Task: estimate the DFT-PBE result for hexagonal ReB2 [P63/mmc] (at 4 GPa).
Answer: calculated energy gap 0.0 eV

Q: What does TASK give for AgNCO [R3m, no. 160]?
A: The calculated energy gap is 3.5 eV.

Task: estimate the DFT-HSE06 result for wurtzite BP.
Answer: calculated energy gap 1.7 eV
In experiments on BP (zinc blende, F-43m), the band gap is 1.97 eV (single crystal, 298 K, indirect, electroluminescence).

Q: What does optB88-vdW give for TlBiSe2 [R-3m, no. 166]?
A: The calculated energy gap is 0.2 eV.

Task: estimate the GW (G0W0@PBEsol) result for MgZnSe2 [R-3m].
Answer: calculated energy gap 1.2 eV

Task: estimate the rSCAN result for CdMgSSe [P3m1, no. 156].
Answer: calculated energy gap 2.2 eV

Q: What does PBE0@PBE give for cubic diamond (C) (uniaxially strained by +1.6% along [001])?
A: The calculated energy gap is 5.6 eV.
As measured, C (diamond, Fd-3m) has a band gap of 5.45 eV (undoped).

Q: What does HSE06@PBE give for hexagonal diamond Si [P6_3/mmc, no. 194]?
A: The calculated energy gap is 1.0 eV.
Experiment gives Si (P63/mmc) a band gap of 1.2 eV (4-layer polytype, optical transmission).

Q: What does PBE0@PBE give for K3LiBr4 [Pm-3m]?
A: The calculated energy gap is 6.0 eV.

Q: What does DFT-PBEsol give for GaAlPSb [Pmm2, no. 25] (uniaxially strained by -1.2% along [010])?
A: The calculated energy gap is 0.2 eV.

Task: estimate the GW (G0W0@PBE) result for MgZnO2 [R-3m, no. 166].
Answer: calculated energy gap 4.5 eV
As measured, Mg0.5Zn0.5O (alloy) has a band gap of 4.5 eV (film).

Task: estimate the DFT-r2SCAN result for B1 ZnTe.
Answer: calculated energy gap 0.0 eV
In the lab, ZnTe (F-43m) shows a band gap of 2.39 eV (2 K).

Task: estimate the r2SCAN+rVV10 result for rock-salt LaSe [Fm-3m].
Answer: calculated energy gap 0.0 eV
In the lab, it shows a band gap of 0 eV (NaCl type, a metal, no gap).

Task: estimate the GW (G0W0@PBEsol) result for RbO3F [R3m, no. 160].
Answer: calculated energy gap 5.5 eV

Q: What does GLLB-SC give for γ-CuBr?
A: The calculated energy gap is 2.1 eV.
Experimentally, CuBr (F-43m) has a band gap of 2.94 eV (cubic, 300 K, direct).

Q: What does DFT-PBEsol give for Ga3BAs4 [P-43m, no. 215]?
A: The calculated energy gap is 0.6 eV.

Q: What does DFT-r2SCAN give for Ti2CGe MAX phase (uniaxially strained by +0.75% along [0001])?
A: The calculated energy gap is 0.0 eV.
In the lab, unstrained Ti2CGe (P63/mmc) shows a band gap of 0 eV (a metal, no gap).

Task: estimate the DFT-HSE06 result for 2H-CuInO2 [P63/mmc].
Answer: calculated energy gap 1.7 eV

Q: What does rev-vdW-DF2 give for NaCl-type SnS?
A: The calculated energy gap is 0.0 eV.
Measurements on SnS (orthorhombic, Pnma) find a band gap of 1.09 eV (300 K).

Q: What does optB88-vdW give for GaBP2 [R3m, no. 160] ([0001]–[1-100] shear strain: +3.6%)?
A: The calculated energy gap is 0.3 eV.

Task: estimate the PBE+SOC result for TaAl [P4/mmm, no. 123].
Answer: calculated energy gap 0.0 eV
Experimentally, TaAl (phase not stated) has a band gap of 0 eV (metallic, no gap).

Task: estimate the AM05 result for cristobalite-type BPO4 [I-4].
Answer: calculated energy gap 7.4 eV

Q: What does optB88-vdW give for NaTl-type LiZn [Fd-3m, no. 227]?
A: The calculated energy gap is 0.0 eV.

Q: What does HSE06@PBE give for InAl2P2Sb [I-4m2, no. 119]?
A: The calculated energy gap is 1.6 eV.

Task: estimate the DFT-PBE result for B1 AgBr.
Answer: calculated energy gap 0.7 eV
Experiment gives AgBr (Fm-3m) a band gap of 2.69 eV (4.2 K, optical absorption).

Q: What does DFT-HSE06 give for BN [P-6m2, no. 187] (initialized in the P-6m2 phase)?
A: The calculated energy gap is 5.7 eV.
Experiment gives it an optical gap of 6.04 eV (deep-UV cryogenic micro-photoluminescence of the exciton).

Q: What does DFT (LDA) give for YTiSn [P4/nmm, no. 129]?
A: The calculated energy gap is 0.0 eV.

Q: What does DFT-HSE06 give for marcasite FeS2 [Pnnm, no. 58]?
A: The calculated energy gap is 2.1 eV.

Task: estimate the DFT-PBE result for Ag3Rh [P-6m2, no. 187] (lattice parameters set to Ru3Rh values).
Answer: calculated energy gap 0.0 eV

Task: estimate the DFT-r2SCAN result for zinc-blende ZnS (-0.8% equibiaxial strain in (001)).
Answer: calculated energy gap 2.7 eV
Experimentally, unstrained ZnS (zincblende, F-43m) has a band gap of 3.68 eV (300 K).

Task: estimate the DFT-r2SCAN result for Nb2CSi [P-6m2, no. 187].
Answer: calculated energy gap 0.0 eV

Q: What does DFT (LDA) give for CaF2-type CoSi2 (uniaxially strained by +1% along [110])?
A: The calculated energy gap is 0.0 eV.